DFT (r2SCAN) run on RuAsPo (P21/c) finished: volume = 21.2 Å³/atom
r²SCAN+rVV10 run on RbAlS3 (Cc) finished: volume = 26.8 Å³/atom
DFT (r2SCAN) run on AgAsS2 (C2/c) finished: volume = 20.6 Å³/atom [expt.: AgAsS2 (R-3): volume = 21.44 Å³/atom (diffraction)]
r²SCAN+rVV10 run on monoclinic C6H6N2O (No. 14) finished: volume = 9.2 Å³/atom [expt.: volume = 9.62 Å³/atom (150 K, diffraction)]